- zinc-blende AlN, +2% strain applied along the [001] axis: RPBE cell volume per atom 10.8 Å3/atom; vs measured: unstrained AlN (P63mc): volume = 10.43 Å³/atom (diffraction)
- ordered Ba0.5Sr0.25Ca0.25TiO3 in I4/mmm: SevenNet-0 (machine-learned potential) cell volume per atom 12.6 Å3/atom
- chalcopyrite AgInSe2: PBE+D3(BJ) cell volume per atom 27.9 Å3/atom; vs measured: volume = 27.27 Å³/atom (diffraction)
- N2 O3 Zr3 in Cmcm, (001)-plane biaxial strain: -1.2%: SevenNet-0 (machine-learned potential) cell volume per atom 14.6 Å3/atom
- ordered Cd0.8Hg0.2S in P3m1, P3m1 site ordering, fraction of unlike pairs = 10%: PBEsol cell volume per atom 25.0 Å3/atom
- Pb3 S1 Te2 in P-3m1: PBE+U cell volume per atom 32.3 Å3/atom
- Si4 Ti3 V1 in Pmmm, (001)-plane biaxial strain: +1%: PBEsol cell volume per atom 13.9 Å3/atom
- Bi2 I1 O4 Pr1 in P4/mmm: PBEsol cell volume per atom 18.5 Å3/atom; vs measured: volume = 18.94 Å³/atom (diffraction)